DFT results

According to BEEF-vdW, CuTlO2 (P-4m2) has a density of states within about 0.2 eV of the Fermi level of 0.759 states/eV per atom, a mean Fermi velocity of 1.063 10⁵ m/s, a shear modulus (Hill average) of 6.96 GPa, a Young's modulus (Hill average) of 20.20 GPa, an elastic constant C11 of 129.1 GPa and an elastic constant C12 of 80.69 GPa.
At the r2SCAN meta-GGA level, Ti6RuTeSe (P-6) (on the lattice of Zr6RuTeSe) shows a density of states within about 0.2 eV of the Fermi level of 1.130 states/eV per atom.
At the TASK level, UCo4Sn (F-43m) (+1.5% uniaxial strain along [111], other dimensions held) shows a density of states within about 0.2 eV of the Fermi level of 1.073 states/eV per atom.
According to DFT (PBEsol), Y2Pd2In (P4/mbm) (on the lattice of Np2Pd2In) has a density of states within about 0.2 eV of the Fermi level of 0.645 states/eV per atom.
At the r2SCAN meta-GGA level, SnPd2Te3Se3 (P3m1) shows a density of states within about 0.2 eV of the Fermi level of 0.403 states/eV per atom.
According to r2SCAN+rVV10, Mo2GeSe6 (C2/m) (on the lattice of Mo2PtSe6) has a density of states within about 0.2 eV of the Fermi level of 0.259 states/eV per atom.
According to DFT-LDA, SbGaSeTe2 (R3m) has a density of states within about 0.2 eV of the Fermi level of 0.205 states/eV per atom.
At the DFT (PBEsol) level, RhCo7 (P-6m2) (+1.2% biaxial strain in the (11-20) plane) shows a density of states within about 0.2 eV of the Fermi level of 0.939 states/eV per atom, a spin polarisation near the Fermi level of -48.45 %, a largest spin moment on one atom of 1.764 μB, an energy relative to the unstrained cell of 4.229 meV/atom and a mean in-plane stress, positive in tension of 5.220 GPa.
At the r2SCAN meta-GGA level, Cu2VTe3Se (Cm) shows a density of states within about 0.2 eV of the Fermi level of 0.606 states/eV per atom.
At the LDA (VWN) level, Sr2AgPd3Al4 (P-4m2) shows a density of states within about 0.2 eV of the Fermi level of 0.576 states/eV per atom.
At the DFT-LDA level, Mg5PdIn2 (I4/mmm) (+1% biaxial strain in the (001) plane) (remark: doubtful) shows a density of states within about 0.2 eV of the Fermi level of 0.338 states/eV per atom.
According to r2SCAN meta-GGA, B20 MnSi (at 15 GPa) has a density of states within about 0.2 eV of the Fermi level of 0.381 states/eV per atom, a spin polarisation near the Fermi level of -85.57 % and a largest spin moment on one atom of 1.102 μB. Experimentally, MnSi (cubic B20, P213) at ambient pressure has an ordered moment of 0.4 μB (for Mn, 0 K).